Simulation summary

1. Al2CF2 (space group P-3m1): PBE0 theoretical smallest direct gap 2.924 eV
2. Ba4STe3 (space group Pm-3m): evGW@r²SCAN theoretical smallest direct gap 3.221 eV
3. Al5P3As2 (space group C2): DFT-r2SCAN theoretical smallest direct gap 2.243 eV
4. Mg2In3GaO8 (space group R-3m): vdW-DF-cx theoretical smallest direct gap 2.082 eV
5. Ga4CO4 (space group I-4): r²SCAN+D3(BJ)-ATM theoretical smallest direct gap 2.612 eV
6. GaBP2 (space group P-4m2), -0.5% uniaxial strain along [001]: DFT-HSE06 theoretical smallest direct gap 1.487 eV
7. CaCdO2 (space group R-3m): mBJ theoretical smallest direct gap 4.196 eV; vs experimental value: Cd0.5Ca0.5O (alloy, Fm-3m): optical gap = 2.83 eV
8. BiCa2OSbSr2 (space group I4mm), uniaxial [001] strain of -1%: MS-PBEl theoretical smallest direct gap 1.155 eV
9. PbPt2SiTi2 (space group R3m), at the lattice parameters of Ti2Pt2GeSi: PBE0 theoretical smallest direct gap 2.377 eV
10. GeSi (space group P-6m2), (0001) biaxial strain, ε = +1%: GFN1-xTB (tight binding) theoretical smallest direct gap 1.000 eV
11. CdGeO4Pb (space group Pmc2_1), biaxially strained by +1.6% in the (100) plane, cell otherwise fixed: HSEsol+SOC (remark: doubtful) theoretical smallest direct gap 0.325 eV
12. GeSe (space group R-3m), +2.4% shear strain between [1-100] and [11-20]: DFT-HSE06 (remark: doubtful: the gap is so narrow that the bands may be crossed or inverted) theoretical smallest direct gap 0.371 eV; vs experimental value: unstrained GeSe (orthorhombic layered, Pnma): smallest direct gap = 1.21 eV (300 K, photoreflectance)
13. Ba2Sr2P2O (space group I4/mmm): RS-DDH theoretical smallest direct gap 1.406 eV
14. Al4As3Ga2Sb3 (space group Pmm2): DFT-r2SCAN theoretical smallest direct gap 1.102 eV
15. BaCaGe4S10 (space group P1): DFT-r2SCAN theoretical smallest direct gap 1.180 eV
16. aluminum nitride, shear strain of +2.25% between the [0001] and [1-100] directions: DFT-HSE06 theoretical smallest direct gap 5.621 eV, energy relative to the unstrained cell 2.015 meV/atom, shear stress 2.770 GPa; vs experimental value: unstrained AlN (hexagonal, P63mc): band gap = 5.9 eV (293 K)